Within PBEsol on HSE06 bands with spin–orbit coupling, Mg₂ZnO₃ in Immm (-0.8% uniaxial strain along [001]) is found to have a μn (directional avg., T = 300 K) of 245.0 cm²/Vs, a longitudinal electron mobility (parallel to stress, 300 K) of 249.7 cm²/Vs and a mean electron mobility transverse to the applied stress at 300 K of 242.6 cm²/Vs.
Within PBEsol on HSE06 bands with spin–orbit coupling, ZnSnP₂ (zinc tin phosphide) in P4̄m2 (remark: doubtful) is found to have a μn (directional avg., T = 300 K) of 1218 cm²/Vs, a mobility of electrons within the basal plane at T = 300 K of 1195 cm²/Vs, a μn (∥ c, T = 300 K) of 1264 cm²/Vs, a directionally averaged electron mobility in the plane of the applied strain at T = 300 K of 1195 cm²/Vs, an electron mobility μ⊥ (perpendicular to the strained plane, T = 300 K) of 1264 cm²/Vs and a μh (300 K, directional average) of 238.3 cm²/Vs. When ZnSnP2 (I-42d) is measured, the hole mobility is 55 cm²/(V s) (295 K).
Within PBEsol on HSE06 bands with spin–orbit coupling, MgZnSSe in Pmm2 (+2% biaxial strain in the (001) plane) (remark: doubtful) is found to have a μn (directional avg., T = 300 K) of 322.9 cm²/Vs, a directionally averaged electron mobility in the plane of the applied strain at T = 300 K of 321.7 cm²/Vs, an electron mobility μ⊥ (perpendicular to the strained plane, T = 300 K) of 325.3 cm²/Vs, a μh (300 K, directional average) of 25.32 cm²/Vs, a mean mobility of holes parallel to the strained plane at 300 K of 25.54 cm²/Vs and a hole mobility μ⊥ at 300 K (perpendicular to the strain plane) of 24.89 cm²/Vs.
Within PBEsol on HSE06 bands with spin–orbit coupling, LiScTe₂ in P3̄m1 is found to have a μn (directional avg., T = 300 K) of 47.12 cm²/Vs, a mobility of electrons within the basal plane at T = 300 K of 56.02 cm²/Vs, a μn (∥ c, T = 300 K) of 29.32 cm²/Vs, a μh (300 K, directional average) of 144.4 cm²/Vs, a hole mobility in the ab plane at 300 K of 202.4 cm²/Vs and a hole mobility along the c axis at 300 K of 28.40 cm²/Vs.